Calculated properties

PET-MAD-S 1.6 (machine-learned potential) gives ZrTiSi4 (C2/m) (-1.6% biaxial strain in the (100) plane) an E_strained − E_unstrained of 7.579 meV atom⁻¹ and an average in-plane normal stress (+ tensile, − compressive) of -5.014 GPa.
PBE gives rhombohedral SnZnLi3 (R3m) an electronic DOS in a window of about ±0.2 eV centered on the Fermi energy of 0.217 states/eV per atom.
MACE-MPA-0 (machine-learned potential) gives SnSiO4 (P21) (+2.4% uniaxial strain along [100]) an E_strained − E_unstrained of 1.480 meV atom⁻¹ and a uniaxial stress σ (positive in tension) of 1.309 GPa.
PBE+U predicts that hexagonal GeMnFe3O7 (P6_3) has a V/N of 12 Å^3/atom.
LDA predicts that FeB-type MnB (Pnma) (P = 4.5 GPa) has a magnetic moment per atom of 0.8 μB/atom. Experiment gives MnB (Pnma) at ambient pressure a saturation moment per atom of 0.96 μB (extrapolated to 0 K).
B3LYP gives w-AlN a calculated Eg of 6.2 eV. Experiment gives it a band gap of 6.2 eV (wurtzite, 300 K, direct).
PBEsol gives ZrPdSi2 (Pmn21) (+2% uniaxial strain along [001]) a V/N of 16 Å^3/atom.
PBEsol predicts that orthorhombic Ni3CoTi2Si6 (Amm2) (uniaxial strain ε = +2% along [001]) has a unit cell dimension a of 3.823 Å, a b-axis length of 10.91 Å, a lattice parameter c of 7.853 Å, a density of 5.059 g cm⁻³, a mean NN distance of 2.342 Å and a shortest Ni–neighbor distance in the first coordination shell of 2.338 Å.
PBE+D3(BJ) predicts that NiPS3 (C2/m) (+3% uniaxial strain along [100], other dimensions held) (remark: not the ground state) has an electronic DOS in a window of about ±0.2 eV centered on the Fermi energy of 0.271 states/eV per atom, a spin polarization near EF of -3.12 %, a highest spin magnetic moment among all atomic sites of 1.200 Bohr magnetons, an E_strained − E_unstrained of 6.585 meV atom⁻¹ and a uniaxial stress σ (positive in tension) of 4.040 GPa. Experimentally, unstrained NiPS3 (monoclinic layered honeycomb, C2/m) has an ordered moment of 1.05 μB (for Ni, quoted from earlier experiment).
vdW-DF predicts that cubic PtNa2H6 (Fm-3m) has a modulus of rigidity (Hill average) of 16.58 GPa, a Young's modulus E in the Hill approximation of 40.51 GPa, an elastic tensor component C11 of 44.02 GPa, an elastic tensor component C12 of 14.41 GPa and an elastic tensor component C44 of 17.87 GPa.
PBEsol+D3(BJ) predicts that Cu2O (Pn-3m) has a me* of 0.94 m_0. As measured, it has an electron mass of 0.985 m_e (cuprite, time-resolved cyclotron resonance).
GFN1-xTB (tight binding) gives monoclinic HfGeSi4N8 (Pm) (uniaxial [010] strain of +2.25%, laterally clamped) an E_strained − E_unstrained of 5.925 meV atom⁻¹ and a uniaxial stress σ (positive in tension) of 6.770 GPa.
PBEsol predicts that orthorhombic PdTiSi2 (Pmc2_1) has an electronic DOS in a window of about ±0.2 eV centered on the Fermi energy of 0.434 states/eV per atom.
PBE predicts that rhombohedral Bi2Pt2ZrSr (R3m) (ε_biax = +1.5% in the (0001) plane) has an electronic DOS in a window of about ±0.2 eV centered on the Fermi energy of 0.142 states/eV per atom, an E_strained − E_unstrained of 4.247 meV atom⁻¹ and an average in-plane normal stress (+ tensile, − compressive) of 1.870 GPa.
PBE gives cubic PbHfO3 (Pm-3m) (at 8 GPa) a V/N of 14 Å^3/atom. Measurements on PbHfO3 (Pbam) at ambient pressure find a volume of 14.10 Å³/atom (100 K, diffraction).
PBEsol gives Si2As2O (Cmc21) a unit cell dimension a of 10.40 Å, a b-axis length of 6.312 Å, a lattice parameter c of 6.017 Å, a density of 3.734 g cm⁻³, a mean NN distance of 1.944 Å and a shortest O–neighbor distance in the first coordination shell of 1.674 Å.
PET-MAD-S 1.6+D3(BJ) (machine-learned potential) gives cubic ZrGeSi4N8 (F-43m) a V/N of 9 Å^3/atom.
WC gives tetragonal MoTaN (P4/nmm) (uniaxial strain ε = +1.6% along [100]) an electronic DOS in a window of about ±0.2 eV centered on the Fermi energy of 0.266 states/eV per atom.
LDA predicts that cubic antiperovskite ZnFe3C (ε_biax = -0.8% in the (001) plane) has a magnetic moment per atom of 0.8 μB/atom.
PBE gives nickeline (NiAs) (P6_3/mmc) (P = 2.5 GPa) a volumetric strain of -1.821 %.
LDA gives tetragonal PtCoHfSi2 (I-4m2) an electronic DOS g(EF) of 0.532 states/eV per atom.
PBEsol predicts that monoclinic GaIn3P3Sb (Pm) (uniaxial strain ε = -0.5% along [010]) has a longest P–X distance (X = first-shell neighbor) of 2.647 Å and a mean transverse strain ε_trans of 0.134 %.
GW (G₀W₀@PBE) gives LiSrGaP2 (I-4m2) a calculated Eg of 1.2 eV.
r²SCAN+SOC predicts that Ca6BiSiN2 (Fm-3m) has a formation enthalpy of -1.0 eV atom⁻¹.